Simulation summary

## Sn<sub>3</sub>Si<sub>6</sub>C (Imm2), +1% biaxial strain in the (001) plane
PET-OMat-S (machine-learned potential) results
lowest ω<sub>opt</sub>(Γ) (< 0 if imaginary): 53.27 cm-1

## Zr2MgAl (Pmmm)
LDA results
volume: 19.3 Å3/atom

## ScSbO<sub>4</sub> (P2<sub>1</sub>/c)
r2SCAN results
remark: without LO-TO splitting
highest phonon wavenumber at q = 0 (without LO–TO splitting): 776 cm-1

## FeSi-type RuSi, -0.5% uniaxial strain along [110]
PET-MAD-S 1.6 (machine-learned potential) results
volume: 13.1 Å3/atom

## ScIrSn (F-43m)
PBEsol results
formation energy per atom: -0.71 eV/atom

## HgSbAs (P3m1)
HSE06 results
volume: 27.4 Å3/atom

## Al2O3 (R3m), +3% biaxial strain in the (0001) plane, other dimensions held
BLYP+D3(BJ) results
computed electronic band gap: 3.77 eV
experiment: unstrained Al2O3 (phase not stated): band gap 8.7 eV

## W<sub>3</sub>In (Pm-3n)
MS-PBEl results
volume: 16.5 Å3/atom

## chalcopyrite AgInSe<sub>2</sub>
LDA results
volume: 26.7 Å3/atom
experiment: volume 27.00 Å³/atom (diffraction)

## scheelite-type AgTcO<sub>4</sub>
PBEsol results
modulus of rigidity (Hill average): 11.20 GPa
Young's modulus (Voigt–Reuss–Hill average): 31.32 GPa
C11: 71.11 GPa
C12: 30.18 GPa
C13: 49.01 GPa

## RhAu<sub>2</sub>Zn<sub>3</sub> (P4/mmm)
HSE06 results
computed electronic band gap: 0.00 eV

## KB2SbO6 (R-3)
HSE06+BSE results
binding energy E<sub>bind</sub> of the lowest momentum-direct exciton: 1.572 eV
photon energy of the first optically allowed exciton resonance: 4.619 eV
real part of the complex refractive index at 589 nm with excitonic effects: 1.740

## Sr<sub>2</sub>Zn<sub>2</sub>In<sub>2</sub>GaSn<sub>3</sub> (C2)
PBEsol results
lowest ω<sub>opt</sub>(Γ) (< 0 if imaginary): 23.79 cm-1

## Mg2NiAl3 (P63/mmc)
EAM (force field) results
modulus of rigidity (Hill average): 26.28 GPa
Young's modulus (Voigt–Reuss–Hill average): 71.38 GPa
C11: 116.7 GPa
C12: 63.66 GPa
C13: 67.97 GPa
C33: 120.6 GPa

## Zr3Au (Pm-3n), on the lattice of Ti3Au
r2SCAN+SOC results
D(E) averaged from about 0.2 eV below to about 0.2 eV above E<sub>F</sub>: 0.773 states/eV per atom

## Rb<sub>2</sub>SrOsO<sub>6</sub> (Fm-3m)
r2SCAN+D3(BJ) results
formation energy per atom: -1.89 eV/atom